At the HISS level, ordered SrAuAs$_{0.5}$P$_{0.5}$ [Amm2] (remark: doubtful: it includes the strain energy of another functional's geometry) shows an enthalpy of mixing ΔH$_{mix}$ from the Cmc21 end members SrAuP and SrAuAs of 1.657 meV per atom. Measurements on EuC2 (C2/c) find a saturation moment per atom of 2.233 μB (ceramic, 2.5 K, vibrating sample magnetometry up to 14 T). According to DFT (PBEsol), EuC$_{2}$ [I4/mmm] has a magnetic moment of 2.24 Bohr magnetons per atom. At the DFT (r2SCAN) level, Sn$_{2}$MnTiO$_{8}$ [Immm] (remark: without LO-TO splitting) shows a maximum zone-center phonon frequency (no LO-TO splitting) of 797 cm-1. Experimentally, unstrained ZnSiP2 (I-42d) has a band gap of 2.07 eV (experimental pseudodirect gap quoted from Landolt-Börnstein). According to hybrid DFT (HSE06), chalcopyrite ZnSiP$_{2}$ [I$\bar{4}$2d] (+0.5% biaxial strain in the (001) plane) has a calculated VBM–CBM gap of 1.95 eV. According to MACE-MPA-0 (machine-learned potential), Ca3Al4Cd2 [P-62m] has an atomic volume of 23.7 Å³/atom. According to hybrid DFT (HSE06), ordered Cd$_{0.2}$Zn$_{0.8}$Se$_{0.2}$Te$_{0.8}$ [R3m] has a calculated E$_{g}$ (direct) of 1.305 eV. According to DFT (PBEsol), GeTiO$_{4}$ [P2/c] (remark: without LO-TO splitting) has a maximum zone-center phonon frequency (no LO-TO splitting) of 781 cm-1. At the hybrid DFT (HSE06) level, BaSrIn4O8 [P-31m] shows a ΔH$_{f}$ of -1.83 eV atom⁻¹. In the lab, WO2 (P21/c) shows a volume of 11.09 Å³/atom (diffraction). According to DFT (LDA), rutile WO2 [P42/mnm] has an atomic volume of 10.7 Å³/atom. At the DFT (r2SCAN) level, GaAl$_{2}$PO$_{7}$ [Cm] (remark: doubtful) shows an orientationally averaged effective hole mass (harmonic average) of 3.479 m0. According to DFT (r2SCAN), ordered Sc$_{0.5}$Ga$_{0.5}$N [R$\bar{3}$m] (-2% uniaxial strain along [0001]) (remark: without LO-TO splitting) has a maximum zone-center phonon frequency (no LO-TO splitting) of 667 cm-1. In the lab, CaAl2O4 (P21/c) shows a refractive index of 1.643 (at 589 nm). According to DFT (PBEsol), CaAl2O4 [P21/m] has a one-third of the trace of the high-frequency dielectric tensor of 3.315 and a static refractive index n(0) averaged over directions of 1.821. At the PET-MAD-S 1.6 (machine-learned potential) level, Hf3ZrCN3 [Immm] shows a lowest optical-branch frequency at the BZ center (negative for an imaginary mode) of 131.2 cm-1. At the DFT (PBEsol) level, BeZn4SeTe4 [Imm2] shows a lowest optical-branch frequency at the BZ center (negative for an imaginary mode) of 44.05 cm-1, a one-third of the trace of the high-frequency dielectric tensor of 8.456 and a static refractive index n(0) averaged over directions of 2.908. At the r2SCAN+D3(BJ) level, PdSiS$_{4}$ [C2/m] shows an orientationally averaged effective hole mass (harmonic average) of 0.905 m0. According to MACE-MPA-0 (machine-learned potential), Ti2VMoN2 [Imm2] (remark: without LO-TO splitting) has a maximum zone-center phonon frequency (no LO-TO splitting) of 573 cm-1. According to hybrid DFT (HSE06), MnLaSbO$_{6}$ [P312] (-1% biaxial strain in the (10-10) plane) has a lowest optical-branch frequency at the BZ center (negative for an imaginary mode) of 124.0 cm-1. According to DFT (PBEsol), LiSiNO [R3m] (remark: without LO-TO splitting) has a maximum zone-center phonon frequency (no LO-TO splitting) of 1020 cm-1. In experiments on MgGeN2 (Pna21), the band gap is 4.28 eV (film, optical transmittance). At the DFT (LDA) level, MgGeN$_{2}$ [R$\bar{3}$m] (-1% uniaxial strain along [11-20]) shows a calculated E$_{g}$ (direct) of 2.744 eV. According to DFT (r2SCAN), SnAg$_{2}$Te$_{3}$ [Imm2] has an atomic volume of 33.6 Å³/atom. According to DFT (PBEsol), shandite-type In$_{2}$Ni$_{3}$Se$_{2}$ (at 8 GPa) has an atomic volume of 15.4 Å³/atom. According to PET-MAD-S 1.6 (machine-learned potential), Cs2KI3 [P-3m1] has a lowest optical-branch frequency at the BZ center (negative for an imaginary mode) of 36.12 cm-1. According to PET-MAD-S 1.6 (machine-learned potential), ScGa2AlN4 [R-3m] has a bulk modulus of 249 GPa. At the SevenNet-l3i5 (machine-learned potential) level, NiCo$_{3}$Rh$_{2}$ [C2/m] (-1% uniaxial strain along [001]) shows a lowest optical-branch frequency at the BZ center (negative for an imaginary mode) of 102.2 cm-1. According to PET-OMAD-S (machine-learned potential), Zn$_{3}$AuIr$_{2}$ [Cmmm] has a lowest optical-branch frequency at the BZ center (negative for an imaginary mode) of 65.67 cm-1. According to hybrid DFT (HSE06), CdHe$_{2}$HfF$_{6}$ [Fm$\bar{3}$m] has a bulk modulus of 70 GPa. According to SG4, AuIn [P4/nmm] has an atomic volume of 20.3 Å³/atom. At the DFT (r2SCAN) level, ordered SnS$_{0.2}$Se$_{0.4}$Te$_{0.4}$ [R$\bar{3}$m] shows a lowest optical-branch frequency at the BZ center (negative for an imaginary mode) of -68.96 cm-1. According to PET-MAD-S 1.6 (machine-learned potential), CoGe2 [Cmce] (-1.5% biaxial strain in the (100) plane) has an atomic volume of 13.8 Å³/atom. According to PET-OMat-S (machine-learned potential), Ga3Al2AsSb4 [Imm2] has a Debye temperature from elastic constants of 269.6 K. According to DFT (r2SCAN), AgYSr$_{2}$S$_{4}$ [P2/m] (on the lattice of Sr2YAgSe4) has a mean nearest-neighbour distance of 2.924 Å and an average distance from the S site to its 6 nearest neighbors of 3.016 Å. At the DFT (PBEsol) level, LaFe2Si2 [I4/mmm] shows an electronic DOS in a window of about ±0.2 eV centered on the Fermi energy of 0.689 states/eV per atom.